Calculated properties

We ran HSEsol on trigonal HfTiSe2Te2 in P-3m1, trigonal and found that its density of states N(E) averaged over approximately EF ± 0.4 eV is 0.322 states/eV per atom. In the lab, PbS (Fm-3m) shows a volume of 26.06 Å³/atom (250 K, diffraction). We ran r2SCAN+rVV10 on B1 PbS and found that its atomic volume is 26.2 Å³/atom. We ran r2SCAN+D3(BJ) on triclinic Li2IrBr2Cl4 in P-1, triclinic and found that its density of states N(E) averaged over approximately EF ± 0.4 eV is 0.641 states/eV per atom and its ΔE_mix vs. R-3 Li2IrCl6 and R-3 Li2IrBr6 is 2.495 meV atom⁻¹. We ran HSE06 on a (010) slab of monoclinic Ca3Ni2Ga3 in C2/m, monoclinic (8.2 Å thick film) and found that its WF is 2.60 eV. We ran r²SCAN on a (11-20) slab of trigonal BaTaRhO6 in P312, trigonal (10.5 Å thick film) and found that its theoretical VBM–CBM gap is 0.52 eV. When a (100) slab of tetragonal NiCu3 in I4/mmm, tetragonal (8.9 Å thick film) is calculated with MEAM (force field), the surface energy is 1.46 J/m^2. When a neutral Sb-on-In antisite defect (Sb_In) (site 5 of 5) in triclinic In5Al3As6Sb2 in P1, triclinic (32-atom supercell, referenced to the pure elements) is calculated with MACE-MPA-0 (machine-learned potential), the formation enthalpy is 1.27 eV. When a (100) slab of tetragonal ScCuOS in P4/nmm, tetragonal (12.6 Å thick film) is calculated with PBEsol, the surface energy is 0.95 J/m^2. When a (10-10) slab of hexagonal Ag2V3S6Se in P-62m, hexagonal (14.1 Å thick film) is calculated with PBEsol, the surface energy is 1.12 J/m^2. When a Ni atom occupying an Al lattice site (Ni_Al) in chalcopyrite CuAlTe2 (doped with 10% nickel) is calculated with r²SCAN (remark: doubtful: the moment doesn't fit the electron count, so bands are partly filled on this k-mesh), the net spin magnetic moment per cell is 2.766 Bohr magnetons and the largest local magnetic moment (spin contribution) is 1.189 Bohr magnetons. We ran r²SCAN on NbNi4Al5 in P4/mmm and found that its density of states N(E) averaged over approximately EF ± 0.2 eV is 0.378 states/eV per atom. When a vanadium atom occupying a Si lattice site in β-NaFeO2-type MgSiN2 (1 out of 8) is calculated with TASK, the net spin magnetic moment per cell is 0.999 Bohr magnetons and the largest local magnetic moment (spin contribution) is 1.068 Bohr magnetons. When a Rh atom occupying a Co lattice site (Rh_Co) in cubic Mn2CoAl in F-43m, cubic (1 out of 8) is calculated with r²SCAN, the net spin magnetic moment per cell is 64 Bohr magnetons and the largest local magnetic moment (spin contribution) is 3.710 Bohr magnetons. When the (110) surface of RhPdZnGa in P4mm (8.6 Å film) is calculated with LDA, the density of states N(E) averaged over approximately EF ± 0.2 eV is 0.361 states/eV per atom. We ran SG4 on orthorhombic CdNbVO6 in Amm2, orthorhombic and found that its atomic volume is 18.6 Å³/atom. When a neutral N-on-C antisite in Ti2VCN2 in I4/mmm (30-atom cell) is calculated with r²SCAN, the mean outward relaxation of the nearest neighbours around the defect is 0.040 Å and the maximum atomic displacement in the host lattice is 0.092 Å. When an As atom occupying a Se lattice site (As_Se) (site 4 of 4) in a sheet of ZrSn2S2Se4 (1 out of 12) is calculated with SCAN+rVV10 (remark: doubtful), the WF is 6.29 eV. When D019 TiCo3 in P63/mmc is calculated with PBEsol, the largest local magnetic moment (spin contribution) is 1.036 Bohr magnetons. We ran SevenNet-l3i5 (machine-learned potential) on the (110) surface of AgAuSn in F-43m (13.6 Å film) and found that its surface energy is 0.50 J/m^2. We ran PBEsol on the (101) surface of Ti4NiBi2 in I4/mcm (10.8 Å film) and found that its surface energy is 1.65 J/m^2. We ran GAM on a Zr atom occupying a La lattice site (Zr_La) in orthorhombic LaYPt2 in Amm2, orthorhombic (1 out of 6) (remark: doubtful: it relaxed to a cell whose proportions differ from the given one's by over 8%) and found that its substitutional energy is 0.68 eV. We ran PBEsol on the (10-10) surface of Hf2VC3 in P-3m1 (10.9 Å film) and found that its surface energy is 3.17 J/m^2. We ran r2SCAN0 on Nb substituting for V in ZrVO4F in C2/m (1 in 4) and found that its theoretical width of the largest electronic gap close to EF is 5.500 eV and its theoretical electronic gap between occupied and empty levels is 5.500 eV. We ran LDA on a (100) slab of tetragonal Na2PdH4 in I4/mmm, tetragonal (13.1 Å thick film) (remark: doubtful: it includes the strain energy of another functional's geometry) and found that its surface energy is 0.39 J/m^2. We ran LDA on a Cd atom occupying a Na lattice site (Cd_Na) (site 2 of 2) in orthorhombic ordered Na0.75Li0.25I in Cmmm, orthorhombic (1 out of 12) (remark: doubtful) and found that its net spin magnetic moment per cell is 0.318 Bohr magnetons and its largest local magnetic moment (spin contribution) is 0.156 Bohr magnetons. When the (11-20) surface of BaSc2S3 in P-3m1 (9.5 Å film) is calculated with LDA, the density of states N(E) averaged over approximately EF ± 0.2 eV is 0.566 states/eV per atom. When a Cr atom occupying a Nb lattice site (Cr_Nb) in A15 Nb3Al in Pm-3n, cubic (1 out of 24) is calculated with r²SCAN, the density of states N(E) averaged over approximately EF ± 0.4 eV is 1.062 states/eV per atom, the spin polarization near EF is -3.12 %, the net spin magnetic moment per cell is 4.787 Bohr magnetons and the largest local magnetic moment (spin contribution) is 3.187 Bohr magnetons. We ran HSE06 on cubic ScIrCoGa in F-43m, cubic and found that its theoretical VBM–CBM gap is 0.00 eV. We ran MS0 on a (10-11) slab of rhombohedral Sr4S3 in R-3m, rhombohedral (7.3 Å thick film) and found that its WF is 3.34 eV. When hexagonal Sc5Sn3 in P63/mcm, hexagonal is calculated with HSE06, the density of states N(E) averaged over approximately EF ± 0.4 eV is 0.485 states/eV per atom. We ran HISS on a Na atom occupying an In lattice site (Na_In) in hexagonal Ti2InN in P63/mmc, hexagonal (1 out of 8) and found that its density of states N(E) averaged over approximately EF ± 0.4 eV is 0.378 states/eV per atom. We ran r²SCAN on a Ta atom occupying an Al lattice site (Ta_Al) (13-fold site) in triclinic Fe3Al2Si3 in P-1, triclinic (1 out of 8) (remark: doubtful) and found that its substitutional energy is 1.42 eV.